{"formula": "KSrHfNbO₆", "sg": "F4̄3m, #216", "xc": "hybrid DFT (HSE06)", "theoretical E_gap [eV]": 3.95}
{"formula": "C₂H₂N₆O₄", "sg": "P2₁/c, #14", "case": "external pressure of 2 GPa", "xc": "EV93", "remark": "doubtful", "conduction-band effective mass [mₑ]": 6.55}
{"formula": "TaPt₆Pb", "sg": "Amm2, #38", "case": "(100) in-plane biaxial strain of -0.5%", "xc": "HSE12", "density of states N(E) averaged over approximately EF ± 0.4 eV [states/eV per atom]": 0.324}
{"formula": "ZnP2", "sg": "Pna21", "case": "at 20 GPa", "xc": "hybrid DFT (HSE06)", "theoretical E_gap [eV]": 1.95, "experiment": "ZnP2 (P43212) at ambient pressure: band gap = 2.1 eV (single crystal, indirect gap)"}
{"formula": "Al₅As₃Se₃", "sg": "Pmm2, #25", "case": "external pressure of 1 GPa", "xc": "DD-r²SCANH", "theoretical lowest direct bandgap [eV]": 2.320}
{"formula": "IrAlCl₆", "sg": "C2/m, #12", "xc": "r²SCAN+rVV10", "remark": "doubtful", "harmonic mean of the directional hole effective masses [mₑ]": 2.851}
{"formula": "Y₃ZrAs₄", "sg": "Cmmm, #65", "xc": "rev-vdW-DF2", "V/N [Å^3/atom]": 23.3}
{"formula": "PbHfS3", "sg": "R-3", "case": "+0.75% shear strain between [11-20] and [0001]", "xc": "hybrid DFT (HSE06)", "nearest-neighbor distance averaged over all atoms [angstrom]": 2.578, "shortest S nearest-neighbour distance [angstrom]": 2.512, "largest S–ligand distance in the first coordination shell [angstrom]": 2.572}
{"formula": "Ca₄PSe₂Cl", "sg": "I4/mmm, #139", "xc": "hybrid DFT (HSE06)", "theoretical lowest direct bandgap [eV]": 2.484, "Voigt–Reuss–Hill shear modulus [GPa]": 31.42, "isotropic Young's modulus in the Voigt–Reuss–Hill (VRH) scheme [GPa]": 76.64, "elastic stiffness constant C11 [GPa]": 111.6, "elastic stiffness constant C12 [GPa]": 20.75, "elastic stiffness constant C13 [GPa]": 20.07}
{"formula": "CdZn4O5", "sg": "I4/mmm", "case": "+1% biaxial strain in the (001) plane", "xc": "DFT-LDA", "remark": "doubtful: the gap is so narrow that the bands may be crossed or inverted", "theoretical E_gap [eV]": 0.06}
{"formula": "RbMg₄Sb₃", "sg": "P4/mmm, #123", "case": "uniaxial strain ε = -0.5% along [001]", "xc": "r²SCAN+D4", "V/N [Å^3/atom]": 30.8}
{"formula": "CrRh", "sg": "Pmma, #51", "case": "shear strain of +5.4% between the [010] and [001] directions", "xc": "PET-OMat-S (machine-learned potential)", "total energy per atom referenced to zero strain [meV/atom]": 9.773, "shear stress σs [GPa]": 4.530}